We ran WC on Cs2AuBi (Cmcm) (+3% equibiaxial strain in (001)) and found that its calculated minimum direct band gap is 0.735 eV.
When rammelsbergite (nickel diarsenide) (Pnnm) (+2.25% (001) biaxial strain, out-of-plane dimension fixed) is calculated with r2SCAN, the mean NN distance is 2.396 Å, the shortest Ni–neighbor distance in the first coordination shell is 2.396 Å and the longest Ni–neighbour distance in the first coordination sphere is 2.417 Å.
When V4Mo3Ir2 (P-3m1) (at 8 GPa) is calculated with PBEsol, the near-Fermi-level density of states (DOS, window half-width ≈ 0.2 eV) is 0.947 states/eV per atom.
We ran mBJ on Sr2Cu2Cr2TeS5 (Pm) (using the Ba2Cu2Cr2TeS5 cell parameters) and found that its max. atomic spin moment ms is 2.821 μB.
We ran mBJ on TlI-type stannous sulfide (+1% equibiaxial strain in (010)) and found that its harmonic mean of the directional hole effective masses is 0.174 m0. Experimentally, unstrained SnS (orthorhombic, Pnma) has a hole mass of 0.95 m_e (density-of-states).
We ran MS-PBEl on Sn3Be2Se3Te2 (R3m) (pressurized to 4 GPa) and found that its V/N is 22.7 Å³/atom.
When RaAg2SiS4 (I222) is calculated with mBEEF, the conduction-band effective mass is 0.31 m0.
We ran PBEsol on AlSiSbN4 (R3) and found that its conduction-band effective mass is 0.39 m0.
We ran r2SCAN on TaNbNiAl (F-43m) and found that its calculated energy band gap is 0.00 eV.
We ran PBEsol on In3GaNAs3 (R3m) and found that its near-Fermi-level density of states (DOS, window half-width ≈ 0.2 eV) is 0.138 states/eV per atom.
We ran PBEsol on ScRuC2 (P4/nmm) and found that its V/N is 11.5 Å³/atom.
We ran r2SCAN on LaTlInBiSe4 (P2/m) and found that its ΔHf is -1.03 eV per atom.
When Hg2Cd3S4Se (I-4m2) (on the lattice of Hg2Mg3S4Se) is calculated with HSE06, the calculated energy band gap is 1.38 eV.
When alpha-ruthenocene (C10H10Ru) is calculated with rVV10, the V/N is 9.2 Å³/atom. In the lab, it shows a volume of 9.71 Å³/atom (292 K, diffraction).
We ran HSE06 on Ba9Ge4O (I4/m) and found that its a-axis length is 13.51 Å, its c is 5.582 Å, its D_calc is 5.026 g/cc, its mean NN distance is 3.069 Å, its shortest O–neighbor distance in the first coordination shell is 2.716 Å and its longest O–neighbour distance in the first coordination sphere is 2.791 Å.
We ran r2SCAN on MnAg5 (Cmmm) and found that its net magnetic moment μ is 0.75 Bohr magnetons per atom.
When AuZn5Ga4 (R-3m) is calculated with r2SCAN, the ΔHf is 0.04 eV per atom.
We ran MGGAC on O1-nickel(IV) oxide (P-3m1) (+1.6% strain along [1-100], no Poisson relaxation) (remark: doubtful) and found that its harmonic mean of the directional hole effective masses is 2.028 m0.
We ran vdW-DF-cx on Zr4ZnCd (P4/nmm) and found that its near-Fermi-level density of states (DOS, window half-width ≈ 0.4 eV) is 0.963 states/eV per atom.
We ran PBEsol+SOC on chromous sulfide (P63/mmc) (+2.4% equibiaxial strain in (0001)) and found that its calculated energy band gap is 0.00 eV.
We ran r2SCAN on W3Co2Al3 (P-62m) and found that its near-Fermi-level density of states (DOS, window half-width ≈ 0.2 eV) is 0.592 states/eV per atom.
We ran MS0 on MgCdAgInS4 (Cm) (+1.8% shear deformation between [001] and [010]) and found that its strong-absorption onset (α = 10 μm⁻¹) is 3.285 eV, its reflectance (589 nm) is 17.69 %, its index of refraction at 589 nm is 2.437, its extinction coefficient k at 589 nm is 0.170, its index of refraction at 193 nm is 2.211 and its extinction coefficient k at 193 nm is 1.272.
We ran v2-sregTM on Cr7S8 (C2/m) (remark: not the ground state) and found that its net magnetic moment μ is 1.21 Bohr magnetons per atom.
We ran HSE06+D3 on elemental nitrogen (P63/mmc) (pressurized to 1.5 GPa) and found that its calculated minimum direct band gap is 8.852 eV and its median photon energy hν for optical transitions is 13.78 eV. Measurements on N2 (Pa-3) find an optical gap of 8.5 eV (film, 6 K, VUV absorption).